Calculated properties

compound	space group	case	method	result	experiment
orthorhombic CsNa2PS4	Pmn21	-	r2SCAN+rVV10	rigidity modulus 10.1 GPa; E-modulus 26.2 GPa	-
CuSbS2	Pnma	-	a calculation of effective masses (r2SCAN on HSE06+D3's structure, without spin-orbit coupling)	splitting between the spin-up and spin-down valence band maxima 0.00 eV	-
orthorhombic LaReSi2	Cmcm	-	GGA-PBEsol	enthalpy of formation -0.57 eV atom⁻¹	-
Li2AlF5	Immm	-	GGA-PBEsol	theoretical density 2.54 g cm⁻³	-
Zn2GeO4	I-42d	-	HSE	calculated Eg^dir 3.89 eV	Zn2GeO4 (willemite, R-3): band gap 4.6 eV
hexagonal Lu4GeC2Sb	P-6m2	-	r2SCAN+rVV10	average volume per atom 19.3 Å³/atom	-
Mg2SbI	R-3m	-	r2SCAN+rVV10	theoretical density 4.14 g cm⁻³; cohesive energy 2.70 eV atom⁻¹	-
orthorhombic RbCu2TaS4	Pbcm	-	r²SCAN	theoretical density 4.42 g cm⁻³; formation energy with respect to competing phases -15 meV/atom; cohesive energy 4.57 eV atom⁻¹	-
orthorhombic ScZr2CTe	Cmcm	-	r²SCAN	theoretical density 6.49 g cm⁻³; formation energy with respect to competing phases 69 meV/atom; cohesive energy 5.97 eV atom⁻¹; DOS at EF 0.43 per eV per atom	-
rutile titanium dioxide	P42/mnm	-	HSE	enthalpy of formation -3.18 eV atom⁻¹	formation enthalpy -218 kcal/mol (rutile, 298 K)
rhombohedral RbUCl6	R-3	-	r2SCAN+rVV10	calculated Eg 1.65 eV	-
tetragonal Ni2Zn3	P4/m	-	r²SCAN	intrinsic resistivity at 300 K 7.6 μΩ-cm	-
orthorhombic NaAlO2 (sodium aluminate)	Pbca	-	HSE	calculated Eg^dir 5.76 eV	-
PbZrS3	Pnma	-	GGA-PBEsol	average volume per atom 23.2 Å³/atom	volume 23.63 Å³/atom (diffraction)
HgPdCl6	R-3	-	HSE	calculated Eg^dir 1.98 eV	-
tetragonal BaZn4As3	P4/mmm	spin polarization neglected	r²SCAN	average volume per atom 21.7 Å³/atom	-
tetragonal PtS (platinum(II) sulfide)	P42/mmc	-	r²SCAN	net spin moment 0.00 μ_B/atom	-
hexagonal Ca3Co(CN)3	P63/m	-	r²SCAN	static dielectric constant 12.8	-
orthorhombic RbNaZnTe2	Cccm	-	r2SCAN, of the electrons alone	refractive index anisotropy (Δn) 0.142; refractive index n 2.213	-
Li2Ni2Si	I41/amd	-	r²SCAN	net spin moment 0.00 μ_B/atom	-
rhombohedral CsTlTe	R3m	-	r2SCAN with spin-orbit coupling	proportion of conduction band edge spin polarization along one axis, r2SCAN meta-GGA 50 %; r2SCAN spin splitting at the conduction band minimum 144 meV; valence-band-edge spin splitting calculated with r²SCAN 295 meV; Rashba parameter at the conduction band minimum (r2SCAN) 1.28 eV Å; valley splitting at the valence band maximum (r2SCAN) 295 meV	-
KNaAu2Te2	Ibam	-	vdW-DF3-opt2	average volume per atom 32.8 Å³/atom	-
CaZn2AsP	P3m1	-	r²SCAN	calculated Eg^dir 1.09 eV	-
rhombohedral Ba3Ca2Au2Te2	R-3m	wavelength: 633, thickness: 10	PBEsol, for the best-conducting or the mean polarisation	first plasmon energy Ep (best-conducting or mean polarisation) 2.05 eV	-